DFT results

HISS gives the (100) surface of RbK2NbO4 [I-42m] (14.8 Å film) a computed smallest direct gap of 4.974 eV.
DFT (PBEsol) gives a (100)-oriented Ba<sub>2</sub>TiSe<sub>4</sub> surface [I4/mmm, tetragonal] (7.4 Å thin film) (remark: doubtful: the gap is so narrow that the bands may be crossed or inverted) a computed smallest direct gap of 0.310 eV.
sX-LDA predicts that SrH<sub>2</sub>PbO<sub>2</sub>Br<sub>2</sub> [Cm, monoclinic] has a computed smallest direct gap of 3.919 eV.
HSE06 hybrid DFT gives a (100)-oriented BiSO surface [I4/mmm, tetragonal] (3.9 Å thin film) a computed smallest direct gap of 2.557 eV.
HSE06 hybrid DFT gives a (100)-oriented ordered HgS<sub>0.4</sub>Te<sub>0.6</sub> surface [I-4m2, tetragonal] (6.7 Å thin film) (remark: doubtful: the cell's symmetry or starting geometry may have kept it from a lower structure) a computed smallest direct gap of 0.900 eV.
PBEsol+D3(BJ) predicts that the (100) surface of α-cristobalite GeO2 [P41212] (12.5 Å film) has a computed smallest direct gap of 3.057 eV. When bulk GeO2 (rutile, P42/mnm) is measured, the band gap is 4.68 eV (10 K, optical absorption).
DFT-LDA predicts that SrAgP [P6<sub>3</sub>/mmc, hexagonal] has a computed smallest direct gap of 0.167 eV.
DFT-LDA predicts that the (001) surface of CuGaOS [P21/c] (14.7 Å film) has a computed smallest direct gap of 0.479 eV.